Simulation summary

Compound	Space group	System	Functional	Remark	Result	experiment
Pt3Fe2Ni	Pmm2	-	MACE-MPA-0 (machine-learned potential)	-	volume 14 Å³/atom	-
Ba2TaSnO6	P4/mmm, no. 123	-	MACE-MPA-0 (machine-learned potential)	without LO-TO splitting	highest optical phonon frequency at Γ 554 1/cm	-
Ta2NbGe3Si3	C2, no. 5	-	GGA-PBEsol	-	volume 15 Å³/atom	-
zinc blende CdS	-	[001] axis strained uniaxially by +1%	HSE06@PBE	-	calculated direct band gap 2.007 eV	unstrained CdS (sphalerite, F-43m): band gap 2.4 eV
AgCoO2	R-3m	+1.5% uniaxial strain along [0001]	HSE	doubtful: the step to a band edge, which was taken from another method's bands, may not hold here	calculated bandgap 2.7 eV	-
CdZn2SSe2	P3m1	at 0.5 GPa	r²SCAN	-	average high-frequency dielectric constant 6.096	-
Hf2Ta3C5	R-3m, no. 166	at 3 GPa	GGA-PBE	-	cell parameter a 3.200 Å; cell parameter along the c axis 39.21 Å; mass density 13.75 g cm⁻³; mean nearest-neighbour distance 2.254 Å; shortest Ta–neighbor distance in the first coordination shell 2.238 Å; d_max from Ta to its first coordination shell 2.246 Å	-
pyrite-type PdSe2	-	[001] axis strained uniaxially by +1.2%	rev-vdW-DF2	-	volume 20 Å³/atom	unstrained PdSe2 (Pbca): volume 21.20 Å³/atom (diffraction)